* In3GaSb4 in R3m: r2SCAN formation energy -0.22 eV per atom
* AgLi2P in Cmcm, No. 63: PBE formation energy -0.46 eV per atom
* Ga2NI in P-6m2: LDA (remark: doubtful: it includes the strain energy of another functional's geometry) formation energy -0.25 eV per atom
* Al3GaO6 in R-3, No. 148, R-3 ordering, 50% unlike pairs: MACE-MPA-0 (machine-learned potential) formation energy -2.87 eV per atom
* Co7Fe in Fmmm, No. 69: PBE formation energy 0.01 eV per atom
* PbSSeZn in R3m, No. 160: PET-OMAD-S (machine-learned potential) formation energy -0.47 eV per atom
* anti-La2O3-type Mg3Sb2: PET-MAD-S 1.6 (machine-learned potential) formation energy -0.50 eV per atom [measured: formation enthalpy -71.7 kcal/mol (298 K)]
* MoSe6W in P4mm, No. 99: r2SCAN (remark: doubtful: it includes the strain energy of another functional's geometry) formation energy 0.10 eV per atom
* HfN3TiZr in P3m1, No. 156: PET-OMat-S (machine-learned potential) formation energy -1.78 eV per atom
* CsF2I in R-3m, No. 166: PBE+D3(BJ) formation energy -1.98 eV per atom
* SSeTi, two-dimensional crystal: optB88-vdW formation energy -1.35 eV per atom
* Au2CoO4 in Pnma, No. 62: PBE+U formation energy -0.65 eV per atom
* CoFe in P2/c, No. 13: PBEsol formation energy 0.02 eV per atom
* lithium metagermanate in Cmc2_1, No. 36: PBE+D3 (remark: doubtful: it includes the strain energy of another functional's geometry) formation energy -2.03 eV per atom
* MoReSe4 in P-6m2, No. 187: PBE+D3(BJ) formation energy -0.39 eV per atom
* Mo2N6WZr3 in P3m1, No. 156: PBEsol formation energy -0.97 eV per atom
* Ge2SbScSe5 in P3m1, No. 156: r2SCAN (remark: doubtful: it includes the strain energy of another functional's geometry) formation energy -0.66 eV per atom
* IrSi in P63mc: PET-OMAD-S (machine-learned potential) formation energy -0.04 eV per atom [measured: IrSi (Pnma): formation enthalpy -0.6675 eV/atom (powder, high-temperature direct synthesis calorimetry)]
* CaO6SnTi2 in P4/mmm, No. 123: revTPSS (remark: doubtful: it includes the strain energy of another functional's geometry) formation energy -2.69 eV per atom
* Co3Nb2Ta in Cm, No. 8: PBEsol formation energy -0.04 eV per atom
* Si4Ti2VW in Pmm2, No. 25: PBE formation energy -0.35 eV per atom
* Ga2H2Pb in P-3m1, No. 164: PET-OMat-S (machine-learned potential) formation energy 0.21 eV per atom
* AlFe3Si in Pm-3m, No. 221: PET-OMat-S (machine-learned potential) formation energy 0.47 eV per atom
* C2GeSi in R3m, No. 160: r2SCAN (remark: doubtful: it includes the strain energy of another functional's geometry) formation energy 0.01 eV per atom